Computed values

Compound, Symmetry, System, Functional, Remark, Result, experiment
ordered Sr0.6Ca0.4O, No. 12, "(010)-oriented surface, 3.5 Å film", DFT-LDA, -, calculated bandgap 2.12 eV, -
SnO2, P3121, "(0001) surface, 12.5 Å film", HSE06@PBE, -, electron affinity χ 5.54 eV, SnO2 (P42/mnm): electron affinity 4.8 eV
BiSbTe3, No. 12, -, DFT (r2SCAN), -, average nearest-neighbor distance around Sb (CN = 6) 3.222 Å, -
FeB, Cmcm, "(001) surface, 10.3 Å film", DFT (PBE), -, surface energy σ 3.04 J m⁻², -
SrTiO3, R3m, -, DFT (PBEsol), -, volume 11.9 A^3/atom, SrTiO3 (Pm-3m): volume 11.91 Å³/atom (diffraction)
RuNi, No. 166, "Pt_Ni, under -0.8% of biaxial strain in the (0001) plane ({111} on the underlying cubic axes), 6.25% Pt", DFT-LDA, -, "lattice parameter a 2.549 Å; unit-cell parameter c 12.53 Å; ⟨dNN⟩ (dopant site, 12-fold coordination) 2.595 Å; relative change in volume per atom 0.972 %", -
TaSi3C4, No. 156, "neutral C_Si (site 1 of 3), 32-atom cell", GFN1-xTB (tight binding), -, average DOS within approximately ±0.4 eV of the Fermi level 0.326 states/eV per atom, -
W3Mo, Cmmm, "(010) surface, 8.9 Å film", DFT (PBEsol), -, average DOS within approximately ±0.2 eV of the Fermi level 0.699 states/eV per atom, -
γ-indium monoselenide, No. 160, "sheet, 1 layer", PBE+D3(BJ), -, cleavage energy 0.31 J m⁻², -
AlNbO4 (aluminum niobate), No. 60, "(010)-oriented surface, 16.9 Å film", HSE06@PBE, -, calculated smallest direct gap 4.684 eV, -
ZrGe, Pnma, "(010) surface, 7.9 Å film", DFT (PBE), -, calculated bandgap 0.00 eV, "bulk ZrGe (Pnma): band gap 0 eV (metallic, no gap)"
ZnCl2 (zinc chloride), No. 166, "sheet, 4 layers", HSE06@PBE, -, electron affinity χ 3.13 eV, -
PdSe2 (palladium diselenide), No. 205, -, DFT (r2SCAN), doubtful: it includes the strain energy of another functional's geometry, formation energy per atom -0.29 eV per atom, -
Hf2PtCu, No. 123, "(110)-oriented surface, 9.4 Å film", RPBE, -, calculated bandgap 0.00 eV, -
Mg4GeSiO8, I-4, "neutral O vacancy (next to 1 Si), 28-atom cell", DFT (PBEsol), -, maximum change in position of a host atom 0.160 Å, -
ordered Mg0.25Zn0.75I2, No. 164, -, PET-MAD-S 1.6+D3(BJ) (machine-learned potential), -, bulk modulus 20 GPa, -